{"formula": "tetragonal ordered AlP0.5As0.5", "sg": "No. 115", "xc": "HSE06@PBE", "computed E_g^dir [eV]": 2.173}
{"formula": "KGaF4", "sg": "I-4m2", "xc": "revTPSS", "computed E_g^dir [eV]": 5.556}
{"formula": "monoclinic Al2NbSbO8", "sg": "No. 8", "xc": "PBE0", "computed E_g^dir [eV]": 5.838}
{"formula": "rhombohedral LaAlO3", "sg": "No. 167", "xc": "GW (G0W0 from PBE)", "computed E_g^dir [eV]": 6.040, "experiment": "band gap = 5.6 eV (single crystal, optical measurement)"}
{"formula": "w-BN", "sg": "P63mc", "xc": "DFT-PBE", "computed E_g^dir [eV]": 8.308, "experiment": "BN (hexagonal (h-BN), P63/mmc): smallest direct gap = 6.45 eV (film, doped, 300 K, photocurrent excitation spectroscopy)"}
{"formula": "Sr2HfZrO6", "sg": "P4/m", "case": "on the lattice of Sr2HfTiO6", "xc": "DFT-PBE", "computed E_g^dir [eV]": 3.683}
{"formula": "rhombohedral Mg6WTeO12", "sg": "No. 148", "xc": "DFT-r2SCAN", "computed E_g^dir [eV]": 3.936}
{"formula": "orthorhombic Ca3AsSb", "sg": "No. 25", "case": "(001) biaxial strain, ε = +2%", "xc": "B3LYP", "computed E_g^dir [eV]": 1.782}
{"formula": "GeSi3O8", "sg": "C2/m", "case": "+1.5% biaxial strain in the (100) plane", "xc": "HSE06@PBE", "computed E_g^dir [eV]": 5.610}
{"formula": "LiBS2", "sg": "R3m", "xc": "PBE0@PBE", "computed E_g^dir [eV]": 2.858}
{"formula": "orthorhombic TaNbO5", "sg": "No. 26", "case": "-1.5% strain applied along the [100] axis", "xc": "HSE06@PBE", "computed E_g^dir [eV]": 3.832}
{"formula": "Sn2SSe3", "sg": "P-3m1", "case": "+2% uniaxial strain along [1-100]", "xc": "DFT (LDA)", "computed E_g^dir [eV]": 0.579}
{"formula": "tetragonal ordered Hf0.5Ti0.5O2", "sg": "No. 119", "xc": "DFT-PBE", "computed E_g^dir [eV]": 2.483}
{"formula": "rhombohedral In6WO12", "sg": "No. 148", "case": "-0.5% strain applied along the [1-100] axis", "xc": "HSE06@PBE", "computed E_g^dir [eV]": 3.658}
{"formula": "monoclinic Hf2ZrSiO8", "sg": "No. 8", "xc": "DFT-r2SCAN", "computed E_g^dir [eV]": 4.245}
{"formula": "CuAu-ordered GaP0.5As0.5", "case": "under biaxial strain of +1% in the (001) plane, other dimensions fixed", "xc": "GW (G0W0 from PBE)", "computed E_g^dir [eV]": 1.114, "experiment": "GaP0.5As0.5 (alloy, F-43m): smallest direct gap = 2.04 eV (polycrystal, 1e+17 carriers per cm³, 300 K, electroreflectance)"}
{"formula": "trigonal ordered Si0.5Ge0.5", "sg": "No. 156", "xc": "AM05", "remark": "doubtful: the gap is so narrow that the bands may be crossed or inverted", "computed E_g^dir [eV]": 0.283}
{"formula": "BaPb2P2", "sg": "P-3m1", "xc": "HSEsol", "computed E_g^dir [eV]": 0.470}
{"formula": "rhombohedral La4Zr3O12", "sg": "No. 148", "case": "(10-10) biaxial strain, ε = +0.8%", "xc": "DFT-r2SCAN", "computed E_g^dir [eV]": 4.552}
{"formula": "tetragonal MgSn3O4", "sg": "No. 99", "xc": "DFT-PBEsol", "computed E_g^dir [eV]": 1.728}
{"formula": "monoclinic Zn2As3I", "sg": "No. 15", "xc": "PBE+D3", "computed E_g^dir [eV]": 1.190}
{"formula": "monoclinic K4ZrCO6", "sg": "No. 5", "case": "in the unit cell of K4TiCO6", "xc": "B3LYP", "computed E_g^dir [eV]": 5.488}
{"formula": "orthorhombic MgSnSiO5", "sg": "No. 38", "case": "+2.4% strain applied along the [001] axis", "xc": "DFT-HSE06", "computed E_g^dir [eV]": 4.264}
{"formula": "monoclinic Cd6S3Se2Te", "sg": "No. 8", "xc": "DFT-PBEsol", "computed E_g^dir [eV]": 0.351}
{"formula": "rhombohedral ordered Ge0.5Si2.5N4", "sg": "No. 166", "case": "under biaxial strain of +1.5% in the (0001) plane, other dimensions fixed", "xc": "HSE06@PBE", "computed E_g^dir [eV]": 3.521}
{"formula": "monoclinic W4S3Se4Te", "sg": "No. 8", "case": "ε = +1.6% along [010], all other strain components zero", "xc": "rev-vdW-DF2", "computed E_g^dir [eV]": 1.154}
{"formula": "trigonal ordered In0.5Ga0.5N", "sg": "No. 156", "case": "ε = -4.5% along [1-100], all other strain components zero", "xc": "HSE06@PBE", "computed E_g^dir [eV]": 1.153, "experiment": "In0.5Ga0.5N (alloy, wurtzite, P63mc): band gap = 1.75 eV (film, 295 K, optical absorption)"}
{"formula": "tetragonal Sc2TaVO8", "sg": "No. 82", "case": "under biaxial strain of -3% in the (001) plane, other dimensions fixed", "xc": "B3LYP", "computed E_g^dir [eV]": 4.420}
{"formula": "orthorhombic In2O3", "sg": "No. 62", "xc": "DFT-PBE", "computed E_g^dir [eV]": 0.450, "experiment": "In2O3 (Ia-3): optical gap = 3.7 eV (roughly, the onset of strong absorption, above a weak onset, at an unstated temperature)"}
{"formula": "monoclinic AgAlSSe", "sg": "No. 9", "case": "(010) biaxial strain, ε = -0.75%", "xc": "HSE06@PBE", "computed E_g^dir [eV]": 2.549}
{"formula": "monoclinic CuGaCl4", "sg": "No. 10", "xc": "DFT-HSE06", "computed E_g^dir [eV]": 2.324}
{"formula": "orthorhombic InAlPAs", "sg": "No. 25", "xc": "revPBE", "computed E_g^dir [eV]": 1.208}